First-principles data

Crystal & Symmetry & measured & Theory & Volume [Å³/atom] \\
\hline
Rh2O3(II)-type Fe2O3 & Pbcn, No. 60 & Fe2O3 (R-3c): volume 10.06 Å³/atom (diffraction) & r2SCAN & 9.7 \\
TlMg2OsO6 & C2 & - & PBE0 & 11.9 \\
WSi3 & P21/m, No. 11 & - & r2SCAN & 15.1 \\
NiCoScF7 & P-1, No. 2 & - & r²SCAN+U & 12.0 \\